SrAu₃Zn₂ in P6/mmm, hexagonal, point defect Sn_Zn, 1 out of 12 by WC (remark: doubtful: it includes the strain energy of another functional's geometry) → ΔE_sub 0.24 eV
Ni₆SbTe₂ in I4mm, tetragonal, (100) surface plane, 5.6-Å-thick slab by hybrid DFT (HSE06) → mean density of states in a window of roughly ±0.2 eV centred on EF 0.470 states/eV per atom
Ta₃Mo₂ in I4/mmm, tetragonal, (110) surface plane, 4.5-Å-thick slab by r2SCAN+SOC (remark: doubtful: it includes the strain energy of another functional's geometry) → γ_surf 2.83 J/m2
Mg₃Cd₄ZnO₈ in Pmm2, orthorhombic, neutral point defect Vac_O (next to 1 Cd and 5 Mg), 32-atom supercell by DFT (r2SCAN) → mean outward NN displacement Δr around the defect -0.005 Å, displacement d_max of the most displaced host atom 0.713 Å
orthorhombic BaSi₂, point defect Fe_Si (site 1 of 3), 1 out of 32 by r2SCAN+rVV10 → ΔE_sub 2.75 eV
LaRu2Sb2, (101) film, about 8 Å thick (on the ordered crystal's own axes), with As for the outermost Sb by MS0 → mean density of states in a window of roughly ±0.2 eV centred on EF 0.449 states/eV per atom, spin polarization near the Fermi level -8.58 %, highest spin magnetic moment among all atomic sites 0.610 μB
YCuIn in P6̄2m, hexagonal, (101̄0) surface plane, 19.3-Å-thick slab by hybrid DFT (HSE06) → calculated energy gap 0.00 eV
V₂MnPd₆ in C2/m, monoclinic, (100) surface plane, 8.1-Å-thick slab by DFT-PBEsol (remark: doubtful) → electron work function 4.33 eV
PdCuAl₂ in P4/mmm, tetragonal by GAM → mean density of states in a window of roughly ±0.4 eV centred on EF 0.203 states/eV per atom
Ti₂Mo₂C₃ in R3̄m, rhombohedral, neutral point defect Vac_Ti, 28-atom supercell by DFT (r2SCAN) → mean outward NN displacement Δr around the defect 0.066 Å, displacement d_max of the most displaced host atom 0.096 Å
InScO₃ in P6₃/mmc, hexagonal by DFT-PBEsol → atomic volume 12.8 Å^3/atom
Hf2CSb in P63/mmc, neutral Hf vacancy, 32-atom cell by rev-vdW-DF2 → mean density of states in a window of roughly ±0.4 eV centred on EF 0.452 states/eV per atom
Ca₅MgTeS₅ in Cm, monoclinic by DFT (r2SCAN) → crystallographic density Dx 2.984 g/cm3, mean nearest-neighbour (NN) spacing 2.758 Å, cell parameter a 7.028 Å, lattice constant b 12.24 Å, lattice constant c 7.007 Å, lattice parameter β (conventional cell) 108.8 deg
Ti8PbSi3N4 in R-3m by HISS → calculated energy gap 0.00 eV
V in Im-3m, (001) surface, 8.9 Å film by r2SCAN+rVV10 (remark: doubtful: a missing or small moment may come from starting with too little spin, or none) → mean density of states in a window of roughly ±0.2 eV centred on EF 0.915 states/eV per atom
VMn₂As in Fm3̄m, cubic, (110) surface plane, 12.0-Å-thick slab by PBEsol+DMFT → highest long-lived on-site d-electron moment in the paramagnetic (PM) phase 1.146 μB, maximum equal-time d-shell moment 2.280 μB, quasi-particle mass in units of the bare band mass 1.824
Au₂AgZn₄ in R3̄m, rhombohedral, (101̄1) surface plane, 7.4-Å-thick slab by DFT-PBEsol → mean density of states in a window of roughly ±0.2 eV centred on EF 0.327 states/eV per atom
In2Al5P2As5 in Cm, neutral Al vacancy (site 1 of 5), 42-atom cell by r2SCAN+D3(BJ) → calculated maximum gap around the Fermi energy 1.290 eV, calculated HOMO-LUMO gap 0.000 eV
SrSc₄Zn₅, slab model of the (110) surface, approximately 7 Å thick, indexed in the unit cell of the ordered structure by DFT (r2SCAN) → mean density of states in a window of roughly ±0.2 eV centred on EF 0.781 states/eV per atom
15R-SiC, point defect W_Si (site 4 of 5), 1 out of 35 by RS-DDH → calculated maximum gap around the Fermi energy 1.393 eV, calculated HOMO-LUMO gap 1.343 eV, total magnetization of the cell 2 μB, highest spin magnetic moment among all atomic sites 1.327 μB; vs measured: undoped SiC (15R, R3m): band gap = 3.02 eV
La₃IrO₇ in Cmcm, orthorhombic by DFT (r2SCAN) → cell parameter a 11.26 Å, lattice constant b 7.448 Å, lattice constant c 7.616 Å, crystallographic density Dx 7.500 g/cm3, mean nearest-neighbour (NN) spacing 2.143 Å, average distance between La and its 4 nearest neighbours 2.408 Å; vs measured: a = 11.21, b = 7.498, c = 7.611 Å (single crystal, single-crystal X-ray diffraction, on the paper's own axes)
BaOsFeO6 in P312, (11-20) surface, 7.6 Å film by DFT-PBEsol → E_vac − E_VBM 5.20 eV
Ti₃Ni₃Ge₂Si in P6̄2m, hexagonal, neutral point defect Si_Ni, 27-atom supercell by hybrid DFT (HSE06) → mean density of states in a window of roughly ±0.4 eV centred on EF 0.428 states/eV per atom
WPt2Ge3 in Pmc21, (110) surface, 10.1 Å film by DFT (r2SCAN) → electron work function 4.81 eV
Ta₃Nb₅As₃P₅ in P1, triclinic, point defect Bi_P (next to 6 Nb), 1 out of 10 by DFT-PBEsol → ΔE_sub 3.76 eV
CdSnP₂ in P4̄m2, tetragonal by DFT (r2SCAN) → calculated energy gap 0.31 eV; vs measured: CdSnP2 (I-42d): band gap = 1.16 eV (300 K, reflectance spectra)
HfSeTe in Pm, monoclinic by HSE06+D3(BJ) (remark: doubtful) → calculated energy gap 0.31 eV
NbPt₂ in Immm, orthorhombic, (110) surface plane, 4.6-Å-thick slab by HISS → calculated energy gap 0.00 eV
V₅B₂Ge in I4/mcm, tetragonal by DFT (r2SCAN) → mean density of states in a window of roughly ±0.4 eV centred on EF 0.434 states/eV per atom
Cd₃S₂Te in Imm2, orthorhombic by hybrid DFT (HSE06) → atomic volume 28.4 Å^3/atom
FePdNi4 in C2/m by DFT-PBEsol → atomic volume 11.3 Å^3/atom
rock-salt GaTe in Fm3̄m, cubic, (001) surface plane, 8.7-Å-thick slab by DFT-PBEsol → electron work function 4.74 eV